GaScIn2N4 (Cm) by DD-r2SCANH => computed minimum direct band gap 2.864 eV
Ba3GeSe5 (I4/mcm) by GLLB-SC => computed minimum direct band gap 2.175 eV
c-In₂O₃, ε_biax = +1.2% in the (001) plane by GW (G0W0@r2SCAN) => computed minimum direct band gap 1.873 eV; vs lab value: unstrained In2O3 (Ia-3): optical gap = 3.7 eV (roughly, the onset of strong absorption, above a weak onset, at an unstated temperature)
Ga2PAs (R-3m) by HSE => computed minimum direct band gap 1.732 eV; vs lab value: GaP0.5As0.5 (alloy, F-43m): smallest direct gap = 2.04 eV (polycrystal, 1e+17 carriers per cm³, 300 K, electroreflectance)